formula & space group & case & functional & remark & result & experimental value \\
\hline
TaWNb$_2$C$_4$ & P3m1, no. 156 & - & HSE06 & - & computed band-gap energy 0.00 eV & - \\
Ba3In2O6 & I4/mmm & +3% shear strain between [110] and [001] & HSE06 & - & minimum optical phonon frequency ω$_{min}$ at the Γ point (imaginary modes negative) 57.53 1/cm & - \\
Cd$_2$Zn$_3$Se$_4$Te & R3m, no. 160 & lattice parameters set to Mg$_2$Zn$_3$Se$_4$Te values & r2SCAN & - & computed band-gap energy 0.40 eV & - \\
Na2LiN9 & C2/m & - & PBEsol & - & volume 13.0 Å³ per atom & - \\
HfTiZn & P4/nmm, no. 129 & - & HSE06 & - & ΔE$_f$ -0.16 eV per atom & - \\
SiF4 & I-43m & - & HSE06+D3 & - & computed band-gap energy 10.25 eV & - \\
ScNi$_2$Si$_2$ & I4/mmm, no. 139 & - & r2SCAN & - & electrical resistivity at 300 K 16.1 μΩ-cm & - \\
HfV3CN3 & Amm2 & - & PBEsol & - & incompressibility 298 GPa & - \\
Ti$_4$InC$_2$S & P-6m2, no. 187 & - & PBEsol & - & electrical resistivity at 300 K 17.0 μΩ-cm & - \\
EuAgTeF & P4/nmm, no. 129 & lattice parameters set to EuAgSeF values & HSE06 & - & magnetic moment 1.75 μB/atom & - \\
KGeO$_6$I & P312, no. 149 & uniaxial [1-100] strain of +1.2% & r2SCAN & - & ⟨ε$_⊥$⟩ -0.384 % & - \\
Sc$_4$CuRuAg$_4$ & Cmmm, no. 65 & - & HSE06 & - & ΔE$_f$ -0.38 eV per atom & - \\
VNbCSn & P-6m2 & - & PET-MAD-S 1.6 (machine-learned potential) & - & elastic constant C$_{44}$ 88.51 GPa; Poisson's ratio (Voigt–Reuss–Hill average) 0.260; longitudinal wave velocity of the polycrystalline aggregate 5.573 km/s; transverse wave speed c$_T$ in a polycrystalline solid 3.175 km/s; θ$_D$ from the mean sound velocity 429.4 K & - \\
RhPt5 & Cmmm & +3% biaxial strain in the (010) plane, other dimensions held & PBEsol+DMFT & - & largest lasting magnetic moment of any d shell in the paramagnetic regime 0.339 Bohr magnetons; highest instantaneous on-site magnetic moment of the d electrons 1.323 Bohr magnetons; mass enhancement m*/m 1.095 & - \\
AlSiSe & R-3m, no. 166 & lattice parameters set to AlSiS values & HSEsol & - & computed band-gap energy 1.40 eV & - \\
Mg$_2$HfTiO$_6$ & R3, no. 146 & - & mTASK & - & harmonic mean of the directional hole effective masses 4.710 m0 & - \\
CdMg3Se2STe & Cm & - & PET-OMAD-S (machine-learned potential) & - & incompressibility 46 GPa & - \\
MgHf$_3$ZrZn & I4/mmm, no. 139 & - & r2SCAN & - & ΔE$_f$ -0.08 eV per atom & - \\
half-Heusler HfIrSb & F-43m, no. 216 & - & vdW-DF2 & - & ΔE$_f$ -0.79 eV per atom & - \\
CuPt-ordered Ga2PAs & R3m & -0.5% biaxial strain in the (0001) plane & TPSSh & - & computed smallest valence-to-conduction band gap at the same k-point 1.804 eV & GaP0.5As0.5 (alloy, F-43m): smallest direct gap = 2.04 eV (polycrystal, 1e+17 carriers per cm³, 300 K, electroreflectance) \\
RaAuOF & P4/nmm & - & HSE06 & - & electron effective mass 0.47 m0 & - \\
Sc$_2$ZrIn & P4/mmm, no. 123 & (001) plane strained biaxially by -2% & PBEsol & - & DOS near E$_F$ (about ±0.2 eV) 0.993 states/eV per atom; mean magnitude of the group velocity on the Fermi surface 2.614 10⁵ m/s; direction-averaged in-plane stress σ$_{ip}$ (positive for tension) -1.365 GPa & - \\
PdNiAuIn & Pmmm, no. 47 & (001) plane strained biaxially by -3% & HSE03 & - & volume 15.2 Å³ per atom & - \\
C$_2$HgN$_2$ & I-42d, no. 122 & P = 1 GPa & r2SCAN+rVV10 & - & volume 18.4 Å³ per atom & C2HgN2 (I-42d) at ambient pressure: volume = 20.90 Å³/atom (diffraction) \\
BaSr$_3$SiGe$_3$ & Pmm2, no. 25 & - & PET-MAD-S 1.6 (machine-learned potential) & - & minimum optical phonon frequency ω$_{min}$ at the Γ point (imaginary modes negative) 45.88 1/cm & - \\
MnPt (platinum manganese) & P4/mmm, no. 123 & - & PBEsol & - & DOS near E$_F$ (about ±0.4 eV) 0.632 states/eV per atom; highest phonon frequency at q = 0 for the cell used in the calculation 236.4 1/cm; highest spin magnetic moment among all atomic sites 3.497 Bohr magnetons & ordered moment = 4.3 μB (powder, for Mn, 295 K, neutron diffraction) \\
ScSb$_2$Se$_2$S$_2$Br & C2/m, no. 12 & uniaxial [010] strain of -2% & optB88-vdW & - & computed band-gap energy 1.26 eV & - \\
LiAg & R-3m, no. 166 & - & PET-OMat-S (machine-learned potential) & - & ΔE$_f$ -0.16 eV per atom & - \\
TaPt$_2$ & Cmcm, no. 63 & +1.5% [100] uniaxial strain, lateral dimensions fixed & HSE06 & - & DOS near E$_F$ (about ±0.2 eV) 0.281 states/eV per atom; E(ε) − E(0) 5.054 meV per atom; tension-positive uniaxial stress 6.644 GPa & - \\
Ca3Mg2Cu2As4 & P-3m1 & - & r2SCAN & without LO-TO splitting & highest Γ-point phonon frequency 306 1/cm & - \\
Fe$_7$Pd & Im-3m, no. 229 & - & PBEsol & - & minimum optical phonon frequency ω$_{min}$ at the Γ point (imaginary modes negative) 124.4 1/cm & - \\
LuSc$_2$InGaN$_5$ & Imm2, no. 44 & - & HSE06 & - & computed band-gap energy 2.27 eV & - \\